Formula	Space group	Case	experiment	Theory	Result
InMnPd₂	Fm3̄m, cubic	+1.5% biaxial strain in the (001) plane, other dimensions held	unstrained InMnPd2 (Fm-3m): ordered moment 4.3 μB (powder, for Mn, neutron diffraction)	WC	density of states within about 0.2 eV of the Fermi level 0.489 states/eV per atom; mean Fermi velocity 7.048 10⁵ m/s; spin polarisation near the Fermi level -21.79 %; largest spin moment on one atom 4.015 μB
CSi3	Pmn21	-	-	LDA	density of states within about 0.2 eV of the Fermi level 0.101 states/eV per atom